Hf$_4$Pt$_4$TlInSb$_2$ (space group I$\bar{4}$)
functional: SCAN+rVV10
remark: doubtful: it includes the strain energy of another functional's geometry
formation energy from the elements: -1.1 eV atom⁻¹

Cu4Ru2NiAl9 (space group P4mm)
functional: BEEF-vdW
formation energy from the elements: -0.3 eV atom⁻¹

MoSn$_2$ intermetallic (space group Fddd)
functional: SCAN+rVV10
remark: doubtful: it includes the strain energy of another functional's geometry
formation energy from the elements: 0.0 eV atom⁻¹

Co$_4$Mn$_3$ intermetallic (space group R$\bar{3}$m)
functional: r²SCAN
formation energy from the elements: 0.5 eV atom⁻¹

chalcopyrite CdGeAs2 (space group I-42d)
functional: PET-OMat-S (machine-learned potential)
formation energy from the elements: -0.1 eV atom⁻¹
expt.: formation enthalpy = -64.8 kJ/mol, or -0.168 eV/atom

Zr$_5$Al$_4$ intermetallic (space group P6$_3$/mcm)
functional: PET-OMat-S (machine-learned potential)
formation energy from the elements: -0.4 eV atom⁻¹
expt.: formation enthalpy = -468 kJ/mol (Knudsen effusion)

MnCo$_4$Ga$_3$ intermetallic (space group P4/mmm)
functional: r²SCAN
remark: doubtful: it includes the strain energy of another functional's geometry
formation energy from the elements: -0.2 eV atom⁻¹

NaCl-type HgSe, starting from the halite prototype
functional: GGA-PBEsol
formation energy from the elements: -0.1 eV atom⁻¹
expt.: HgSe (F-43m): formation enthalpy = -10.4 kcal/mol (298 K)

MgHg4Zn2Se7 (space group Imm2)
functional: PBEsol+D3
remark: doubtful: it includes the strain energy of another functional's geometry
formation energy from the elements: -0.4 eV atom⁻¹

Ti4FeCo3 (space group P4/mmm)
functional: r²SCAN
remark: doubtful
formation energy from the elements: -0.4 eV atom⁻¹

Fe4GaAl5 (space group P4/mmm), spins ferromagnetic
functional: r²SCAN
remark: doubtful
formation energy from the elements: -0.1 eV atom⁻¹

Cd3Zn2Se5 (space group Imm2)
functional: GGA-PBEsol
formation energy from the elements: -0.6 eV atom⁻¹